compound & space group & system & theory & remark & result & experimental value \\
\hline
BeBCN$_3$ & P2$_1$/m & - & r²SCAN & - & theoretical band gap 2.71 eV & - \\
sodium oxalate (Na$_2$C$_2$O$_4$) & Immm & - & HSE & - & volume 12.3 Å³ per atom & Na2C2O4 (P21/c): volume 11.92 Å³/atom (295 K, diffraction) \\
Rb2CrO4 & P-3m1 & - & r²SCAN+U & the crystal is unstable & energy to give off O2 4.81 eV per molecule & - \\
VMgO$_4$H$_2$ & P2$_1$/c & - & r²SCAN+D3 & - & largest atomic moment 0.81 μB; magnetisation 0.19 T; lead of parallel spins over the best other order 1 meV per magnetic atom & - \\
lead selenide (PbSe) & I4/m & - & GGA-PBE & - & net magnetic moment 0.00 μB per atom & - \\
PbAgLa & F$\bar{4}$3m & - & GGA-PBE & - & volume 29.8 Å³ per atom & - \\
iron(III) fluoride (FeF$_3$) & Cmmm & - & r²SCAN+U & - & net magnetic moment 0.00 μB per atom & - \\
Mn$_3$Cu$_2$O$_8$ & C2/m & - & a Pourbaix diagram (r²SCAN+rVV10, with tabulated energies of ions and oxides) & - & largest share of its atoms other than O and H that dissolve or leave as gas at pH 14 from 0.6 to 1.5 V 100 %; volume of the solids with oxygen that it turns into where it is least stable at pH 14 from 0.6 to 1.5 V, over its own 0.0; largest driving force to decompose in water at pH 14 from 0.6 to 1.5 V 0.17 eV per atom & - \\
Ti2SnN & R-3m & - & r²SCAN & - & net magnetic moment 0.00 μB per atom & - \\
SnV$_4$TaC$_3$ & Pmn2$_1$ & - & GGA-PBE & - & formation energy -0.43 eV per atom & - \\
Ni$_4$Fe$_3$Sb$_4$ & I$\bar{4}$2m & - & r²SCAN & - & volume 17.7 Å³ per atom & - \\
Ni$_4$Mn$_4$Li$_3$Ge$_4$ & P$\bar{4}$3m & double counting: fixed, kelvin: 600 & PBEsol+DMFT at 600 K with a fixed double counting, paramagnetic & - & paramagnet's gap by DMFT 0.0 eV; paramagnet's largest lasting local moment along one axis by DMFT 3.5 μB; largest instantaneous local moment along one axis by DMFT 3.67 μB & - \\
AlNi$_4$Si & P2$_1$/m & - & r²SCAN & - & density 7.35 g/cm³; energy above competing phases -4 meV/atom; cohesive energy 5.00 eV/atom; states at Fermi level 0.35 per eV per atom & - \\
molybdenum(III) oxide (Mo$_2$O$_3$) & R$\bar{3}$c & - & r²SCAN+U+rVV10 & - & largest atomic moment 1.68 μB; magnetisation 0.00 T & - \\
Al$_3$Cr$_2$O$_{10}$H$_5$ & Cm & - & GGA-PBE & - & volume 8.4 Å³ per atom & - \\
Ni$_2$Mn$_2$P$_2$O & I4/mmm & - & r²SCAN+rVV10 & - & largest atomic moment 3.02 μB; magnetisation 0.00 T; size of the spin polarisation at Fermi level 0.0 %; lead of parallel spins over the best other order -100 meV per magnetic atom & - \\